r²SCAN+rVV10 predicts that BaGa$_2$SiSe$_6$ (P1) has a formation energy per atom of -1.05 eV atom⁻¹.
r²SCAN+U gives Na$_4$FeO$_2$F$_3$ (P$\bar{3}$m1) a formation energy per atom of -2.47 eV atom⁻¹.
r2SCAN predicts that BaCu$_5$CdP$_2$ (barium copper cadmium phosphide) (P4/mmm) has a formation energy per atom of -0.39 eV atom⁻¹.
r2SCAN predicts that the Ti-Mn-Co compound TiMnCo (Imma) has a formation energy per atom of -0.26 eV atom⁻¹.
r2SCAN gives the Li-Rh-Hg compound LiRhHg (I4mm) a formation energy per atom of -0.09 eV atom⁻¹.
r2SCAN gives K2Li4O3 (P4/nmm) a formation energy per atom of -1.68 eV atom⁻¹.
r2SCAN predicts that Sc$_2$FeIr$_5$B$_2$ (scandium iron iridium boride) (P4/mbm) has a formation energy per atom of -0.81 eV atom⁻¹.
r2SCAN predicts that UB$_3$C$_3$ (Pm$\bar{3}$n) has a formation energy per atom of 0.05 eV atom⁻¹.
r2SCAN gives caesium magnesium fluoride (P6$_3$/mmc) a formation energy per atom of -3.48 eV atom⁻¹.
r2SCAN gives Co2V3O10 (P-1) a formation energy per atom of -2.04 eV atom⁻¹.
r2SCAN predicts that antifluorite magnesium methanide has a formation energy per atom of 0.16 eV atom⁻¹.
r²SCAN+U gives Li$_2$Co$_2$(SO$_4$)$_3$ (C2) a formation energy per atom of -1.72 eV atom⁻¹.
HSE06 predicts that Ba$_2$CuZn$_2$As$_3$ (barium copper zinc arsenide) (P6$_3$/mmc) has a formation energy per atom of -0.83 eV atom⁻¹.
r2SCAN predicts that YGeB (P$\bar{6}$m2) has a formation energy per atom of -0.55 eV atom⁻¹.
r2SCAN gives Li$_3$Mn$_2$As$_2$ (lithium manganese arsenide) (P4mm) a formation energy per atom of -0.57 eV atom⁻¹.
PBEsol predicts that B2 caesium iodide has a formation energy per atom of -1.54 eV atom⁻¹. Measurements on it find a formation enthalpy of -337 kJ/mol, or -1.75 eV/atom (298 K).
r2SCAN gives the Co-Ir-Pd compound CoIr$_2$Pd$_2$ (R$\bar{3}$m) a formation energy per atom of 0.03 eV atom⁻¹.
PBE predicts that plumbous fluoride (P4$_2$/mnm) has a formation energy per atom of -2.32 eV atom⁻¹. In the lab, PbF2 (phase not stated) shows a formation enthalpy of -159.5 kcal/mol (298 K).
r²SCAN+rVV10 predicts that As$_2$PoTe$_2$ (C2/m) has a formation energy per atom of 0.02 eV atom⁻¹.
r2SCAN gives La4Pt2Cd2As5 (R-3m) a formation energy per atom of -1.26 eV atom⁻¹.
r2SCAN gives TlCr$_3$O$_8$ (thallium chromium oxide) (C2/m) a formation energy per atom of -1.86 eV atom⁻¹.
r2SCAN gives LaFeC$_2$ (lanthanum iron carbide) (Amm2) a formation energy per atom of -0.21 eV atom⁻¹.
r2SCAN gives Ag$_2$RuO$_2$(AsO$_4$) (P$\bar{1}$) a formation energy per atom of -0.88 eV atom⁻¹.
r2SCAN gives the Lu-Mg-Co-Cd compound Lu$_4$MgCo$_2$Cd$_2$ (P2/m) a formation energy per atom of -0.21 eV atom⁻¹.
r²SCAN+rVV10 gives cubic Sr2Si (Fm-3m) a formation energy per atom of -0.46 eV atom⁻¹. In the lab, Sr2Si (Pnma) shows a formation enthalpy of -119.1 kJ/mol (powder, 298 K, Knudsen effusion mass spectrometry and weight loss).
r2SCAN gives the Gd-Pa-Pt compound GdPaPt$_2$ (Amm2) a formation energy per atom of -1.15 eV atom⁻¹.
r²SCAN+rVV10 gives IrTe$_2$Br (Pmma) a formation energy per atom of -0.27 eV atom⁻¹.
r²SCAN+rVV10 gives sodium trichloromercurate (Pnma) a formation energy per atom of -1.34 eV atom⁻¹.
r2SCAN predicts that K$_2$NaCoI$_6$ (potassium sodium cobalt iodide) (Fm$\bar{3}$m) (without spin polarization) has a formation energy per atom of -0.93 eV atom⁻¹.
r²SCAN+rVV10 gives CsPbAs (cesium lead arsenide) (P6$_3$mc) a formation energy per atom of -0.48 eV atom⁻¹.
r²SCAN+rVV10 predicts that CrSbTe (P2$_1$/c) has a formation energy per atom of -0.18 eV atom⁻¹.
PBE predicts that the Eu-Zn compound EuZn (Pm$\bar{3}$m) has a formation energy per atom of -0.32 eV atom⁻¹.